Computed values

[r²SCAN] tetragonal Nb2Rh in I4/mcm: cell volume per atom = 17.1 Å3/atom
[r²SCAN0] rutile SnO2 in P42/mnm, -3.6% biaxial strain in the (100) plane: cell volume per atom = 11.4 Å3/atom; vs experimental value: unstrained SnO2 (P42/mnm): volume = 11.91 Å³/atom (diffraction)
[HSE] orthorhombic LaTaO4 in Cmc21, (100)-plane biaxial strain: +1.5%: cell volume per atom = 14.0 Å3/atom; vs experimental value: unstrained LaTaO4 (Cmc21): volume = 13.63 Å³/atom (diffraction)
[LDA] ilmenite CdSnO3 in R-3, -2.4% biaxial strain in the (10-10) plane: cell volume per atom = 12.3 Å3/atom